Crystal, Symmetry, Theory, Bulk modulus [GPa], experiment
monoclinic Na3Mn4Te6, C2/m, r2SCAN, 19, -
tetragonal NdMnSi, P4/nmm, r2SCAN, 75, -
TiTa2Mo, F-43m, r2SCAN+rVV10, 195, -
Bi2TiO5, Cmc21, r2SCAN+rVV10, 54, -
monoclinic Zn2Sn3O8, C2/m, r2SCAN, 138, -
cubic calcium hexafluorozirconate, -, r2SCAN, 61, bulk modulus = 37 GPa (300 K)
tetragonal Ti2Cu, I4/mmm, r2SCAN, 134, -
Y3Pd2, R-3, LDA, 80, -
MgNiAs2O7, P21/c, r2SCAN+U, 113, -
GdCuS2, P21/c, r2SCAN, 84, -
trigonal Li3YBi2, P-3m1, r2SCAN+rVV10, 43, -
cuspidine-type La4Ga2O9, -, r2SCAN, 116, -
triclinic TiNbSbO6, P-1, r2SCAN, 114, -
rhombohedral Na5Pd2Tl5, R-3m, r2SCAN, 36, -
Ir7Pt, R-3m, r2SCAN+rVV10, 376, -
tetragonal Na3MgTl4, I4/mmm, r2SCAN, 25, -
monoclinic Sr2In2SnS7, P2_1/m, r2SCAN+rVV10, 60, -
orthorhombic VAl, Cmmm, r2SCAN, 113, -
orthorhombic ordered PbZr0.2Ti0.8O3, Cmm2, r2SCAN+rVV10, 106, -
monoclinic TlAgCdTe3, Cm, r2SCAN+rVV10, 41, -
orthorhombic CrMoO4, Cmmm, r2SCAN, 247, -
anti-Ruddlesden–Popper Ca4As2O, I4/mmm, r2SCAN, 62, -
orthorhombic BiOF (bismuth oxyfluoride), Pbcm, r2SCAN, 61, -
orthorhombic Rb3Ga2As2, Immm, LDA, 27, -
orthorhombic FeCo6Ga5, Cmmm, r2SCAN, 181, -
triclinic ZnV4(PO4)6, P-1, r2SCAN+U, 106, -
MgCd, Pmma, r2SCAN+rVV10, 53, -
tetragonal TiNb4Mo3, P4/mmm, r2SCAN, 194, -
hexagonal La3CuSiSe7, P6_3, r2SCAN+rVV10, 59, -
tetragonal TiVN, P4/nmm, r2SCAN, 242, -
tetragonal Mg2HgF6, P4_2/mnm, r2SCAN, 95, -
rhombohedral LuBiTe3, R3m, r2SCAN+rVV10, 31, -